| crystal | space group | case | functional | remark | atomic volume [Å³ per atom] | experimental value |
|---|---|---|---|---|---|---|
| Pt2Si3 | P-3m1 | - | BLYP | - | 17.7 | - |
| C4F12O5Sb2 | C2/c | at 4 GPa | rVV10 | - | 11.8 | C4F12O5Sb2 (C2/c) at ambient pressure: volume = 14.76 Å³/atom (diffraction) |
| Sr2Pt4Si3 | I-4m2 | biaxial ε_∥ = -2%, (100) plane | DFT-PBEsol | - | 18.8 | - |
| YScGaN3 | Imm2 | - | PET-OMat-S (machine-learned potential) | - | 12.2 | - |
| Au3Mg | I4/mmm | - | EAM (force field) | - | 17.6 | Au3Mg (Cmcm): volume = 16.92 Å³/atom (diffraction) |
| Ir3Si | I4/mcm | - | DFT-PBEsol | - | 13.6 | - |
| Ti4CoHg3 | P4/mmm | - | DFT-PBEsol | doubtful: it relaxed to a cell whose proportions differ from the given one's by over 8% | 16.6 | - |
| ZrRuSi | Pnma | - | PET-MAD-S 1.6 (machine-learned potential) | - | 16.1 | ZrRuSi (P-62m): volume = 15.78 Å³/atom (diffraction) |
| In4Ga2Te3Se3 | P3m1 | at a pressure of 8 GPa | MACE-MPA-0+D3(BJ) (machine-learned potential) | - | 25.5 | - |
| Ti6MoFe | I4/mmm | - | EAM (force field) | - | 16.5 | - |
| MgZn5Se2Te4 | P3m1 | +0.75% uniaxial strain parallel to [1-100] | DFT-PBEsol | - | 27.0 | - |
| RaMgBiH | P3m1 | - | PET-MAD-S 1.6 (machine-learned potential) | - | 29.4 | - |
| BiSbO4 (bismuth antimonate) | I41/amd | - | MS0 | - | 16.0 | BiSbO4 (C2/c): volume = 12.86 Å³/atom (293 K, diffraction) |
| Fe5Co2Ni | Cmm2 | -2% uniaxial strain along [100] | PET-OMat-S (machine-learned potential) | - | 11.4 | - |
| SbGa3Se4Te2 | Cm | -0.8% uniaxial strain parallel to [100] | PET-MAD-S 1.6 (machine-learned potential) | - | 29.6 | - |
| Pt3Ag7 | C2/m | +0.75% biaxial strain in the (001) plane | DFT-PBEsol | - | 16.1 | - |
| RuPtRhAl | F-43m | - | HSEsol | - | 13.8 | - |
| BaTi2AlO6 | Cm | -1% uniaxial strain along [001] | DFT-r2SCAN | - | 11.1 | - |
| W2Ti3C5 | R-3m | - | DFT-r2SCAN | - | 10.3 | - |
| Ga4SbAs3 | Cm | +1.5% uniaxial strain parallel to [001] | MACE-MPA-0 (machine-learned potential) | - | 25.4 | - |
| VCrN | P-31m | - | r²SCAN+rVV10 | - | 9.8 | - |
| Fe3Co4Ni5 | Pmm2 | biaxial ε_∥ = +0.5%, (001) plane | EAM (force field) | - | 11.2 | - |
| GeClI | Pnma | - | r²SCAN+rVV10 | - | 30.2 | - |
| Nb3CoNi2Si3 | P3m1 | - | MACE-MPA-0 (machine-learned potential) | - | 15.2 | - |
| Mg2CuScS4 | I-42m | - | r²SCAN-L | - | 21.6 | - |
| Ca5Ir3S12 | P-62m | - | DFT-r2SCAN | - | 20.3 | - |
| AgHgS | Ima2 | - | rev-vdW-DF2 | - | 25.6 | - |
| Hg5ZnSe5Te | Pmm2 | - | DFT-PBEsol | - | 28.8 | - |
| InPS2Se2 | P1 | - | DFT-r2SCAN | - | 27.0 | - |
| PbSn2Te3 | Immm | - | DFT-PBEsol | - | 31.9 | - |
| Rb4HfS4 | I-42m | at 1 GPa | PET-OMat-S (machine-learned potential) | - | 40.8 | - |
| C40 TiSi2 | P6222 | +2% biaxial strain in the (10-10) plane | r²SCAN+D3(BJ) | - | 14.2 | unstrained TiSi2 (Fddd): volume = 14.14 Å³/atom (diffraction) |